{"formula": "strontium yttrium niobate", "sg": "P21/c", "experiment": "band gap = 3.9 eV (powder, diffuse reflectance)", "xc": "revPBE+D3", "computed lowest direct bandgap [eV]": 3.45}
{"formula": "GaVCo2", "sg": "Fm-3m", "xc": "revTPSS", "spin moment at the Co site [μB]": 0.95, "spin moment at the V site [μB]": 0.18}